monoclinic SrLaO₄ [Cm], +1.5% (100) biaxial strain by r2SCAN -> lowest q = 0 optical phonon frequency ν_opt (minus sign if imaginary) 97.76 cm⁻¹
cubic Hf₃SnC [Pm3̄m] by PBEsol+SOC (remark: doubtful: it includes the strain energy of another functional's geometry) -> ΔHf -0.52 eV atom⁻¹
monoclinic strontium tungstate [P2/c] by PET-OMAD-S (machine-learned potential) -> cell volume per atom 13.8 Å^3/atom
rhombohedral GdY₃Ir₆Ga₂ [R3m] by SevenNet-l3i5 (machine-learned potential) -> compression modulus 169 GPa
Si5C [P3m1] by GFN1-xTB (tight binding) -> electronic density of states near the Fermi level (within about 0.2 eV) 0.039 states/eV per atom
TaNbAsP [Imm2] by HSE06 -> electronic density of states near the Fermi level (within about 0.4 eV) 0.132 states/eV per atom
tetragonal RbNaCdTe₂ [I4̄m2] by B1WC -> computed band gap Eg 1.88 eV
NiAs-type aluminum arsenide [P6₃/mmc], +2.4% (0001) biaxial strain by PBEsol (remark: without LO-TO splitting) -> maximum zone-center phonon frequency (no LO-TO splitting) 402 cm⁻¹ [observed: unstrained AlAs (zinc blende, F-43m): highest zone-centre phonon 363 cm⁻¹ (Raman)]